## C12H10Cl2HgN2O4 (P-1)
r2SCAN+D3(BJ) results
remark: doubtful
hole effective mass (harmonic mean over directions): 2.049 m_0

## rhombohedral In2Al5P3As4 (R3m, #160), under 4 GPa pressure
HSE06 results
calculated direct band gap: 2.085 eV

## FeSb2O6 (P-31m)
r²SCAN results
incompressibility: 133 GPa

## L10 NiPt, (100)-plane biaxial strain: -1.2%
r²SCAN results
N(E) within ~0.2 eV of E_F: 0.975 states/eV per atom
average Fermi velocity: 4.192 10⁵ m/s
spin polarization around the Fermi energy: -61.66 %
maximum atom-resolved spin moment: 0.934 Bohr magnetons
E(ε) − E(0): 4.390 meV atom⁻¹
mean in-plane stress σ_∥ (positive = tensile): -4.538 GPa
lab value: unstrained Ni0.5Pt0.5 (alloy, Fm-3m): ordered moment 0.28 μB (for Ni, magnetic diffuse neutron scattering)

## trigonal K2PbMnV2O8 (P-3m1, #164)
HSE06 results
mass density: 4.654 g cm⁻³
mean nearest-neighbour distance: 1.918 Å
length of lattice vector a: 5.700 Å
unit-cell parameter c: 7.231 Å
avg. NN distance at the Pb site (6 neighbors): 2.761 Å

## monoclinic niobium molybdenum selenide (Nb2Mo3Se10) (Cm, #8), (001)-plane biaxial strain: -3.6%
OFR2 results
N(E) within ~0.4 eV of E_F: 0.304 states/eV per atom

## rhombohedral trizinc divanadate (Zn3V2O8) (R-3m, #166), (0001)-plane biaxial strain: +2%
optPBE-vdW results
calculated direct band gap: 3.059 eV
lab value: unstrained Zn3V2O8 (Cmce): band gap 2.96 eV (powder, UV-vis absorption edge with integrating sphere)

## beta-beryllium monoxide
r2SCAN-L results
volume per atom: 7 A^3/atom
lab value: volume 6.97 Å³/atom (diffraction)

## NiGa3 (P42/mnm)
LDA results
N(E) within ~0.4 eV of E_F: 0.410 states/eV per atom

## FePd2Co2Pt4 (Cm)
r²SCAN results
avg. NN distance at the Pd site (12 neighbors): 2.721 Å

## tetragonal Ca4BiS2Cl (I4/mmm, #139)
PET-OMAD-S (machine-learned potential) results
incompressibility: 47 GPa

## cubic intermetallic Ag3Cd (Pm-3m, #221)
optPBE-vdW results
N(E) within ~0.2 eV of E_F: 0.286 states/eV per atom
average Fermi velocity: 12.45 10⁵ m/s
isotropic shear modulus μ (Hill approximation): 23.66 GPa
modulus of elasticity (Hill average): 64.59 GPa
elastic stiffness c11: 96.42 GPa
elastic stiffness c12: 71.49 GPa

## orthorhombic intermetallic PtCu3Al (Imm2, #44), shear strain of +3.38% between the [001] and [100] directions
TM results
N(E) within ~0.2 eV of E_F: 0.313 states/eV per atom

## ZrSiSe4 (I41/amd)
PBEsol results
remark: doubtful
ε_∞ (isotropic average): 12.42
static refractive index n(0) averaged over directions: 3.524

## tetragonal Au3PSe4 (I-42m, #121)
PBEsol results
formation energy per atom: 0.1 eV/atom

## orthorhombic intermetallic La2ScSn2 (Immm, #71)
HSE06 results
calculated E_g: 0.0 eV